DD-RSH-CAM run on RbTaP2O8 in C2/m, #12, ε_[001] = +0.5%, uniaxial finished: theoretical band gap = 7.32 eV
rev-vdW-DF2 run on MnRuSe2 in P-4m2, #115 finished: orbital moment of the most magnetic element = 0.040 μB
r²SCAN run on VAu2 in Cmcm, -1.5% biaxial strain in the (001) plane finished: magnetic moment = 0.00 μB/atom
SevenNet-l3i5+D3(BJ) (machine-learned potential) run on BeRuSi in I4mm, #107 finished: formation energy = -0.61 eV/atom
r²SCAN run on La3TiAl2O9 in P-3m1, #164 finished: lattice constant a = 5.415 Å, lattice constant c = 6.688 Å, density = 6.478 g/cm³, mean distance to the nearest neighbour = 2.054 Å
GGA-PBEsol run on GaAlPAs in Pmm2, #25 finished: static dielectric constant = 12.5
GGA-PBEsol run on Eu2CN2Cl2 in C2/m, #12 finished: lattice constant a = 9.548 Å, lattice constant b = 4.096 Å, lattice constant c = 7.035 Å, density = 5.068 g/cm³, mean distance to the nearest neighbour = 2.085 Å, β of the conventional cell = 98.77 ° [measured: a = 9.62, b = 4.23, c = 7.222 Å (single crystal, single-crystal structure determination, on the paper's own axes)]
HSE run on HfFeBC in P4/nmm, #129 (remark: not the ground state) finished: theoretical band gap = 0.00 eV
r²SCAN run on Fe3Se4 in P63/m, #176 finished: magnetic moment = 0.99 μB/atom [measured: Fe3Se4 (C2/m): saturation moment per atom 0.1286 μB (powder, experimental value quoted from Lambert-Andron 1969)]
r²SCAN run on CaPd3Si2 in P6/mmm, #191 finished: elastic constant C33 = 267.7 GPa, elastic constant C44 = 60.97 GPa, Poisson's ratio (Hill average) = 0.310, longitudinal speed of sound in a polycrystal = 5.547 km/s, transverse speed of sound in a polycrystal = 2.912 km/s, elastic Debye temperature = 376.6 K
DFT-LDA run on TiB in Pnma, #62, ε_[100] = +4.5%, uniaxial finished: density of states within about 0.2 eV of the Fermi level = 0.526 states/eV per atom
MS-B86bl run on TaNbCo3Al3 in P4mm, #99, ε_biax = +2% in the (001) plane finished: density of states within about 0.2 eV of the Fermi level = 0.922 states/eV per atom, energy relative to the unstrained cell = 4.561 meV/atom, mean in-plane stress, positive in tension = 0.765 GPa
GW (G₀W₀@HSE06) run on AgCdAlTe3 in Cm, #8, under biaxial strain of +1.6% in the (001) plane, other dimensions fixed finished: theoretical smallest direct gap = 1.538 eV
GGA-PBEsol run on Mg2HfZrN4 in P2/m, #10, ε_biax = +2% in the (001) plane finished: theoretical band gap = 0.96 eV
PET-OMat-S (machine-learned potential) run on MgCuSn2 in Cmcm, #63 finished: volume = 21.8 Å³/atom
HSE run on Pu2O2S in P-3m1 finished: volume = 18.2 Å³/atom [measured: volume 18.13 Å³/atom (diffraction)]
r²SCAN run on V9Cr4 in R-3m, #166 (remark: doubtful: the run may have ended in a false, metastable or unconverged electronic or spin state) finished: density of states within about 0.4 eV of the Fermi level = 0.979 states/eV per atom
r²SCAN run on Sr2Ga2Bi in Cmmm, #65, under biaxial strain of +3% in the (001) plane, other dimensions fixed finished: mean distance to the nearest neighbour = 3.036 Å, shortest distance from Bi to its first shell of neighbours = 3.235 Å, longest distance from Bi to its first shell of neighbours = 3.235 Å
GGA-PBEsol run on CsH in Pm-3m, #221, ε_biax = +3% in the (111) plane finished: lowest optical phonon at the zone centre (negative if imaginary) = 281.7 cm⁻¹, mean electronic relative permittivity = 3.845, long-wavelength refractive index (mean over directions) = 1.961, birefringence (extraordinary less ordinary index) = -0.005 [measured: unstrained CsH (Fm-3m): refractive index 1.28 (at 589 nm)]
r2SCAN+rVV10 run on Ni2V2O7 in C2/c, #15 (remark: not the ground state) finished: formation energy = -2.06 eV/atom
PET-OMat-S (machine-learned potential) run on orthorhombic Ta3N5, ε_[001] = -3%, uniaxial finished: energy relative to the unstrained cell = 12.02 meV/atom, uniaxial stress, positive in tension = -9.943 GPa
GGA-PBEsol run on In2SnBr4 in C2/m finished: volume = 36.9 Å³/atom
BEEF-vdW run on FeCoAl2 in I4/mmm, #139 finished: density of states within about 0.4 eV of the Fermi level = 0.990 states/eV per atom
r²SCAN run on Au2Bi3 in P63/mmc, #194 finished: volume = 27.5 Å³/atom